Simulation summary

With r2SCAN, we obtain for the (100) surface of CoMnS3 (P21/m) (22.6 Å film) a density of electronic states g(E) within roughly 0.2 eV on either side of the Fermi level of 0.308 states/eV per atom, a spin polarization P close to the Fermi level of 99.83 % and a largest atomic spin magnetic moment of 3.734 μ_B.

Calculations on a (100) slab of CaRb2Cl2I2 (No. 139) (t_film = 13.3 Å) with PBEsol yield an ionisation energy of 5.5 eV.

With r2SCAN, we obtain for a Mn_Co center in GaCoMo (No. 216) (on 1 of 8 sublattice sites) a cell length a of 5.595 angstrom, an average bond length at the dopant site (8 nearest neighbors) of 2.425 angstrom and a relative change in volume per atom of 0.737 %.

With MS1, we obtain for a (010) slab of ordered Ga0.6Al0.4P0.8Sb0.2 (No. 8) (t_film = 7.9 Å) an ionisation energy of 5.5 eV.

With r2SCAN, we obtain for a Cu_Sn center (6-fold site) in tritin tetroxide (No. 14) (on 1 of 12 sublattice sites) (remark: doubtful: it includes the strain energy of another functional's geometry) a ΔE_sub of 4.9 eV.

Calculations on a Zr_Ru center in hcp ruthenium metal (on 1 of 36 sublattice sites) with r2SCAN yield a cell length a of 2.715 angstrom, a cell parameter along the c axis of 4.286 angstrom, an average bond length at the dopant site (12 nearest neighbors) of 2.742 angstrom and a relative change in volume per atom of 1.442 %.

With PBEsol, we obtain for a (010) slab of ordered Ta0.5Nb1.5C (No. 31) (t_film = 10.9 Å) a work function φ of 3.4 eV.

Calculations on GaInBSb3 (No. 44) with PET-MAD-S 1.6 (machine-learned potential) yield a Debye temperature Θ_D from the average sound velocity of 255.8 K.

Calculations on a neutral Cd vacancy in Rb2MgCdF6 (P4/mmm) (40-atom cell, from the pure elements) with r2SCAN+D3(BJ)-ATM (remark: doubtful) yield a ΔE_f of 8.6 eV.

Calculations on Sr2PbO4-type cadmium orthostannate with PBEsol yield a cell volume per atom of 13 Å^3/atom. As measured, Cd2SnO4 (Pbam) has a volume of 12.51 Å³/atom (diffraction).

With r2SCAN+SOC, we obtain for a V_Mg[0] center (next to 3 Au, 1 Mg and 12 Zn) in Zn8AuMg3 (No. 8) (pure-element reservoirs, 36-atom supercell) (remark: doubtful: it includes the strain energy of another functional's geometry) a ΔE_f of 1.2 eV.

Calculations on AlZrSr2O6 (No. 225) with vdW-DF3-opt1 yield a density of electronic states g(E) within roughly 0.4 eV on either side of the Fermi level of 0.494 states/eV per atom.

With LAK, we obtain for PtPdLa2Mg4 (No. 38) a theoretical bandgap energy of 0.0 eV.

Calculations on Cu4Ag3 (No. 166) with PBEsol yield a second-order elastic constant C33 of 211.6 GPa, a second-order elastic constant C44 of 34.95 GPa, a Poisson's ratio ν_H in the Hill approximation of 0.372, a polycrystalline longitudinal sound velocity of 4.399 km/s, a polycrystalline transverse sound velocity of 1.984 km/s and a Debye temperature Θ_D from the average sound velocity of 277.6 K.

With evGW0@PBEsol, we obtain for ZrSr5BaO8 (No. 71) a theoretical bandgap energy of 5.1 eV.

Calculations on Ta2Ru3Al (P4/mmm) with r2SCAN yield a cell length a of 3.113 angstrom, a cell parameter along the c axis of 9.231 angstrom, a D_calc of 12.84 g/cm^3, a mean nearest-neighbour distance of 2.675 angstrom and a min. internuclear distance of 2.655 angstrom.

With r2SCAN+SOC, we obtain for Ba11Sr3 (C2/m) a density of electronic states g(E) within roughly 0.4 eV on either side of the Fermi level of 1.737 states/eV per atom.

Calculations on TaAlC2 (No. 156) with PBEsol yield a density of electronic states g(E) within roughly 0.4 eV on either side of the Fermi level of 0.174 states/eV per atom.

Calculations on a Ru_Rh center in Ga4RhIr2 (No. 139) (on 1 of 4 sublattice sites) with BEEF-vdW yield a density of electronic states g(E) within roughly 0.4 eV on either side of the Fermi level of 0.428 states/eV per atom.

With r2SCAN, we obtain for Fe5Co6Al (Immm) a density of electronic states g(E) within roughly 0.4 eV on either side of the Fermi level of 0.273 states/eV per atom, a spin polarization P close to the Fermi level of 6.10 % and a largest atomic spin magnetic moment of 3.104 μ_B.

Calculations on a neutral Sb-on-Ga antisite (5-fold site) in Sr2Pt4Ga3Sb (P-4m2) (30-atom cell) with HSE06 yield a density of electronic states g(E) within roughly 0.4 eV on either side of the Fermi level of 0.318 states/eV per atom.

Calculations on Co3Ti2Y (No. 123) with MACE-MPA-0 (machine-learned potential) yield an arithmetic mean of the Voigt and Reuss shear moduli of 46.24 GPa, a Hill-averaged Young's modulus of 123.5 GPa, a second-order elastic constant C11 of 209.1 GPa, a second-order elastic constant C12 of 91.67 GPa, a second-order elastic constant C13 of 75.27 GPa and a second-order elastic constant C33 of 224.3 GPa.

With r2SCAN, we obtain for a Xe_i[0] center in Ga4AuSr2Ge3 (No. 115) (40 atoms/cell) a largest host-atom relaxation distance of 1.468 angstrom.

Calculations on ordered PtS0.75Se0.75Te0.5 (No. 1) with mBEEF yield a density of electronic states g(E) within roughly 0.4 eV on either side of the Fermi level of 0.253 states/eV per atom.

With r2SCAN, we obtain for a Pd_Si[0] center (next to 3 Hf and 6 Pd) in PdHfSi (No. 157) (27 atoms/cell) a mean outward displacement of first-shell atoms from the defect site of 0.053 angstrom and a largest host-atom relaxation distance of 0.156 angstrom.

Calculations on Zn3CuSn3SiP8 (C2) with PET-MAD-S 1.6 (machine-learned potential) yield a bulk modulus B of 72 GPa.

Calculations on a Cd_Ta center in monoclinic lanthanum tantalate (on 1 of 4 sublattice sites) with HSE06 (remark: doubtful: the cell isn't fully relaxed) yield a theoretical largest spacing between adjacent energy levels near the Fermi level of 2.600 eV, a theoretical gap between the highest occupied and lowest unoccupied levels of 1.320 eV, a total magnetization of the cell of 3 μ_B and a largest atomic spin magnetic moment of 0.772 μ_B.

With r2SCAN, we obtain for a (110) slab of CrScO4 (No. 141) (t_film = 4.8 Å) a largest atomic spin magnetic moment of 0.817 μ_B.

Calculations on BiZn2Ba4Sb3 (No. 8) with r2SCAN yield a theoretical bandgap energy of 0.4 eV.

Calculations on the (100) surface of LaPdMnGe2 (I-4m2) (8.5 Å film) with PBEsol yield a density of electronic states g(E) within roughly 0.2 eV on either side of the Fermi level of 0.801 states/eV per atom, a spin polarization P close to the Fermi level of -11.43 % and a largest atomic spin magnetic moment of 3.256 μ_B.

With OFR2, we obtain for MoSc6As2 (No. 189) (remark: doubtful: it includes the strain energy of another functional's geometry) an enthalpy of formation of -0.7 eV/atom.

Calculations on Ag2MgGeS4 (No. 82) with PBEsol yield a bulk modulus B of 65 GPa.